{"compound": "AgTiO(AsO4)", "space_group": "P21/c", "method": "r2SCAN meta-GGA", "calculated band-gap energy [eV]": 2.13}
{"compound": "KSeO2F (potassium fluoroselenite)", "space_group": "Pc", "method": "r2SCAN meta-GGA", "calculated band-gap energy [eV]": 3.04}
{"compound": "rosiaite-type lead metaantimonate", "lab value": "band gap 3.54 eV (powder, UV-vis diffuse reflectance)", "method": "HSE06 hybrid DFT", "calculated band-gap energy [eV]": 3.29}
{"compound": "zinc-blende AlAs", "space_group": "F-43m", "lab value": "band gap 2.16 eV (approximate)", "method": "DD-r2SCANH with spin-orbit coupling", "calculated band-gap energy [eV]": 2.26}
{"compound": "Ga2Sb(PO4)3", "space_group": "C2", "method": "r2SCAN meta-GGA", "calculated band-gap energy [eV]": 4.48}
{"compound": "CaGaN", "space_group": "P4/nmm", "method": "HSE06 hybrid DFT", "calculated band-gap energy [eV]": 0.00}
{"compound": "Cu2HfTe4Tl2", "space_group": "P4_2/mcm", "method": "HSE06 hybrid DFT", "calculated band-gap energy [eV]": 0.84}
{"compound": "HgGaF4", "space_group": "P-1", "method": "r2SCAN meta-GGA", "calculated band-gap energy [eV]": 3.24}
{"compound": "AsClGa", "space_group": "P-3m1", "method": "DD-r2SCANH with spin-orbit coupling", "calculated band-gap energy [eV]": 1.44}
{"compound": "AgCaFTe", "space_group": "P4/nmm", "method": "r2SCAN+rVV10", "calculated band-gap energy [eV]": 1.87}
{"compound": "As2O2S", "space_group": "P2_12_12", "method": "r2SCAN+rVV10", "calculated band-gap energy [eV]": 2.64}
{"compound": "double perovskite AlO6SbSr2", "method": "an optimally tuned hybrid with spin-orbit coupling", "calculated band-gap energy [eV]": 5.19}